First-principles data

Compound & Symmetry & System & Theory & Remark & Result & measured \\
\hline
K$_{2}$SSbScTe$_{3}$ & #6 & -1.2% strain applied along the [001] axis & r2SCAN+D3(BJ)-ATM & - & ⟨ε$_{∞}$⟩ 8.365; directionally averaged long-wavelength refractive index 2.892 & - \\
CaCs$_{2}$I$_{4}$ & #139 & - & DFT (LDA) & - & ⟨ε$_{∞}$⟩ 3.185; directionally averaged long-wavelength refractive index 1.785; birefringence n$_{∥}$ − n$_{⊥}$ relative to the optic axis -0.013 & - \\
SrS3 & P-421m & - & DFT (PBEsol) & - & ⟨ε$_{∞}$⟩ 7.124; directionally averaged long-wavelength refractive index 2.669 & - \\
AsK$_{2}$PSr$_{2}$ & #115 & - & DFT (PBEsol) & doubtful & ⟨ε$_{∞}$⟩ 5.793; directionally averaged long-wavelength refractive index 2.407 & - \\
AlAs$_{3}$Ga$_{3}$P & #25 & (001) in-plane biaxial strain of -3% & DFT (PBEsol) & doubtful & ⟨ε$_{∞}$⟩ 11.61; directionally averaged long-wavelength refractive index 3.407 & - \\
Sr2Au2SSeF2 & P4mm & - & EV93 & doubtful & ⟨ε$_{∞}$⟩ 6.299; directionally averaged long-wavelength refractive index 2.510 & - \\
Cd$_{3}$HgSTe$_{3}$ & #156 & - & SOGGA11 & doubtful & ⟨ε$_{∞}$⟩ 7.311; directionally averaged long-wavelength refractive index 2.704 & - \\
AuCs$_{5}$O$_{2}$Se & #123 & - & HLE16 & - & ⟨ε$_{∞}$⟩ 2.866; directionally averaged long-wavelength refractive index 1.693 & - \\
BeCdSn2P4 (beryllium cadmium tin phosphide) & I-4, tetragonal & - & DFT (PBEsol) & doubtful & ⟨ε$_{∞}$⟩ 12.21; directionally averaged long-wavelength refractive index 3.495 & - \\
In$_{2}$MgN$_{4}$Sn & #121 & - & DFT (r2SCAN) & doubtful & ⟨ε$_{∞}$⟩ 7.049; directionally averaged long-wavelength refractive index 2.655 & - \\
Ag$_{5}$Ba$_{2}$LaSSe$_{5}$ & #8 & (010) in-plane biaxial strain of +1% & DFT (PBEsol) & doubtful & ⟨ε$_{∞}$⟩ 8.452; directionally averaged long-wavelength refractive index 2.907 & - \\
BiCa$_{2}$OSbSr$_{2}$ & #107 & +1% strain applied along the [001] axis & DFT (PBEsol) & doubtful & ⟨ε$_{∞}$⟩ 9.568; directionally averaged long-wavelength refractive index 3.093 & - \\
ScIn2GaN4 & C2/m & +3% biaxial strain in the (010) plane, other dimensions held & DFT (r2SCAN) & doubtful & ⟨ε$_{∞}$⟩ 9.316; directionally averaged long-wavelength refractive index 3.052 & - \\
Hg$_{2}$PbS$_{3}$ & #9 & - & DFT (PBEsol) & - & ⟨ε$_{∞}$⟩ 9.409; directionally averaged long-wavelength refractive index 3.067 & - \\
LuAuTe2 (lutetium gold telluride) & R-3m, rhombohedral & - & DFT (PBEsol) & doubtful & ⟨ε$_{∞}$⟩ 8.796; directionally averaged long-wavelength refractive index 2.966 & - \\
Ba$_{4}$S$_{7}$SeSn$_{2}$ & #1 & - & DFT (r2SCAN) & doubtful: the cells may differ in a second way, such as a distortion that only some of them made, so their differences needn't come from the stated change & ⟨ε$_{∞}$⟩ 4.609 & - \\
two-layer pseudowollastonite (CaO$_{3}$Si) & - & +1.2% strain applied along the [001] axis & r2SCAN+D3(BJ)-ATM & - & ⟨ε$_{∞}$⟩ 2.717; directionally averaged long-wavelength refractive index 1.648 & unstrained CaO3Si (pseudowollastonite, C2/c): refractive index = 1.611 (at 589 nm) \\
HOScSe & #11 & - & BLYP & - & ⟨ε$_{∞}$⟩ 7.012; directionally averaged long-wavelength refractive index 2.648 & - \\
RbKMgGeO4 & I-4 & - & r2SCAN+D3(BJ)-ATM & - & ⟨ε$_{∞}$⟩ 2.703; directionally averaged long-wavelength refractive index 1.644; birefringence n$_{∥}$ − n$_{⊥}$ relative to the optic axis -0.014 & - \\
CdP2 & Pna21 & - & DFT (r2SCAN) & - & ⟨ε$_{∞}$⟩ 8.754; directionally averaged long-wavelength refractive index 2.959 & CdP2 (P43212): refractive index = 3.422 (single crystal, at 632.8 nm, in the basal plane, 293 K); CdP2 (tetragonal): electronic permittivity = 8.1 (single crystal, in the basal plane, 300 K, infrared reflectivity oscillator fit) \\
Zr2Pt2GaSb & I-42d & - & DFT (r2SCAN) & doubtful & ⟨ε$_{∞}$⟩ 16.10; directionally averaged long-wavelength refractive index 4.013 & - \\
CsRbTe$_{2}$ & #26 & - & DFT (r2SCAN) & - & ⟨ε$_{∞}$⟩ 4.934; directionally averaged long-wavelength refractive index 2.221 & - \\
Ga2Sc2AlN5 & R3m & - & r2SCAN+D3(BJ)-ATM & - & ⟨ε$_{∞}$⟩ 7.882; directionally averaged long-wavelength refractive index 2.807 & - \\
BaS$_{2}$Se$_{2}$Tl$_{2}$ & #66 & - & DFT (PBEsol) & doubtful & ⟨ε$_{∞}$⟩ 8.035; directionally averaged long-wavelength refractive index 2.835 & - \\